Simulation summary

| Crystal | Space group | Case | experimental value | Method | Remark | Result |
|---|---|---|---|---|---|---|
| Cs2ThBr2I4 | C2/m, monoclinic | - | - | DFT (r2SCAN) | - | lattice parameter a 14.10 Å; lattice parameter b 8.595 Å; unit cell dimension c 6.943 Å; density 4.625 g cm⁻³; average nearest-neighbor distance 3.145 Å; β angle of the conventional unit cell 96.06 ° |
| lead polonide | F-43m, cubic | - | PbPo (Fm-3m): volume = 35.77 Å³/atom (diffraction) | OFR2 | - | volume per atom 49.3 Å3/atom |
| VMoSi2 | Pmm2, orthorhombic | - | - | DFT-PBEsol | - | N(E) within ~0.2 eV of EF 0.663 states/eV per atom; average Fermi velocity 3.803 10⁵ m/s; modulus of rigidity (Hill average) 55.32 GPa; polycrystalline Young's modulus (Hill) 151.6 GPa; Drude ħω_p (rms average over x, y and z) 4.896 eV; bulk resistivity × MFP, directional mean 9.349 10⁻¹⁶ Ω m² |
| Hf2Ir6C | Fm-3m | - | - | DFT-PBEsol | - | K0 310 GPa |
| RbBrF2 | R-3m, rhombohedral | - | - | PBEsol+D3 | - | volume per atom 26.2 Å3/atom |
| Si5GeSn4 | I-4m2 | at 4 GPa | - | hybrid DFT (HSE06) | - | (V − V0)/V0 -5.098 % |
| Ag2Cu3Zn | P4/mmm, tetragonal | - | - | optB88-vdW | - | volume per atom 14.7 Å3/atom |
| HfV2In4 | I4/mmm | - | - | LAK | - | N(E) within ~0.4 eV of EF 0.569 states/eV per atom |
| ordered ZnGe0.5Si0.5N2 | I-42m, tetragonal | -2% uniaxial strain parallel to [001] | - | evGW0@r²SCAN | - | calculated minimum direct band gap 3.657 eV |
| TiNb2Ta2N5 | P3m1, trigonal | lattice fixed to that of TiNb2Mo2N5 | - | hybrid DFT (HSE06) | - | calculated band gap Eg 0.00 eV |
| AlGa2B6 | R-3m, rhombohedral | - | - | DFT (r2SCAN) | - | formation energy from the elements 0.27 eV atom⁻¹ |
| WMo2S5Se | P3m1, trigonal | - | - | r²SCAN+D3(BJ) | - | lattice parameter a 3.191 Å; unit cell dimension c 18.66 Å; density 6.208 g cm⁻³; average nearest-neighbor distance 2.416 Å |
| Sr4ZrPb3O12 | P-1, triclinic | -1.6% (010) biaxial strain | - | CHGNet 0.3.0 (machine-learned potential) | - | volume per atom 14.9 Å3/atom |
| KTlS3 | Cmc2_1, orthorhombic | - | - | DFT-PBEsol | without LO-TO splitting | highest-frequency Γ mode without LO–TO splitting 442 cm⁻¹ |
| Hf2WPd | P4/mmm, tetragonal | uniaxially strained by +4.5% along [110], zero transverse strain | - | DFT (r2SCAN) | - | N(E) within ~0.2 eV of EF 0.701 states/eV per atom; average Fermi velocity 4.322 10⁵ m/s; energy difference ΔE with respect to the unstrained lattice 27.72 meV/atom; tension-positive uniaxial stress 10.39 GPa |
| Ca3SiO | Pm-3m, cubic | - | - | BEEF-vdW | - | frequency of the highest optical mode at Γ in the computed cell 380.3 cm⁻¹ |